{"compound": "Rh3InBi2", "space_group": "P-6c2", "system": "(0001) surface", "method": "r2SCAN+rVV10", "work function [eV]": 4.2}
{"compound": "Ta2WRu", "space_group": "Fm-3m, #225", "system": "(211) surface", "method": "r2SCAN", "work function [eV]": 4.0}
{"compound": "PdO2", "space_group": "Pa-3, #205", "system": "(111) surface", "method": "r2SCAN+rVV10", "work function [eV]": 7.3}
{"compound": "Cu7Be6", "space_group": "R-3m", "system": "(10-11) surface", "method": "r2SCAN", "work function [eV]": 4.5}
{"compound": "NdCuSb2", "space_group": "P4/nmm, #129", "system": "(102) surface", "method": "r2SCAN", "work function [eV]": 4.0}
{"compound": "β-FeP4", "system": "(131) surface, nonmagnetic calculation", "method": "r2SCAN", "work function [eV]": 5.2}
{"compound": "PrNi5P2", "space_group": "Immm, #71", "system": "(110) surface, nonmagnetic calculation", "method": "r2SCAN", "work function [eV]": 3.3}
{"compound": "LiCa2Pd3", "space_group": "R-3m, #166", "system": "(20-25) surface", "method": "r2SCAN", "work function [eV]": 2.9}
{"compound": "SrIrO3", "space_group": "Cmcm, #63", "system": "(131) surface", "method": "r2SCAN", "work function [eV]": 3.7, "experiment": "SrIrO3 (orthorhombic perovskite, Pnma): work function = 5.3 eV (film, XPS secondary electron cut-off)"}
{"compound": "Sc5O6", "space_group": "C2/m, #12", "system": "(11-1) surface", "method": "r2SCAN", "work function [eV]": 3.0}
{"compound": "ScMo2C2H", "space_group": "P-3m1, #164", "system": "(01-11) surface", "method": "r2SCAN", "work function [eV]": 3.8}
{"compound": "CrVN2", "space_group": "P-3m1", "system": "(10-12) surface", "method": "r2SCAN", "work function [eV]": 4.0}
{"compound": "ZrNb2C3", "space_group": "P6_3/mmc, #194", "system": "(10-10) surface", "method": "r2SCAN", "work function [eV]": 3.8}
{"compound": "Sc2TaB6", "space_group": "P6/mmm, #191", "system": "(10-13) surface", "method": "r2SCAN", "work function [eV]": 4.0}
{"compound": "CdAlGe3Si3AsS", "space_group": "R3m, #160", "system": "(11-20) surface", "method": "r2SCAN", "work function [eV]": 4.6}
{"compound": "AuSbTe", "space_group": "C2/m, #12", "system": "(11-1) surface", "method": "r2SCAN+rVV10", "work function [eV]": 4.7}
{"compound": "Ir3AlGe3", "space_group": "P4_12_12, #92", "system": "(103) surface", "method": "r2SCAN", "work function [eV]": 4.6}
{"compound": "Co2B", "space_group": "I4/mcm, #140", "system": "(332) surface", "method": "r2SCAN", "work function [eV]": 4.9}
{"compound": "Ta3SiC", "space_group": "Cmcm, #63", "system": "(130) surface", "method": "r2SCAN", "work function [eV]": 4.3}
{"compound": "Ti2Mo2C3", "space_group": "C2/m, #12", "system": "(31-1) surface", "method": "r2SCAN", "work function [eV]": 4.0}
{"compound": "WTc", "space_group": "P4_2/mmc, #131", "system": "(211) surface", "method": "r2SCAN", "work function [eV]": 4.5}
{"compound": "ScMoN2", "space_group": "P6_3/mmc, #194", "system": "(10-12) surface", "method": "r2SCAN", "work function [eV]": 3.5}
{"compound": "TiRu2O6", "space_group": "P4_2/mnm, #136", "system": "(110) surface", "method": "r2SCAN", "work function [eV]": 5.7}
{"compound": "Nb6Si5", "space_group": "Ibam", "system": "(010) surface", "method": "r2SCAN", "work function [eV]": 4.4}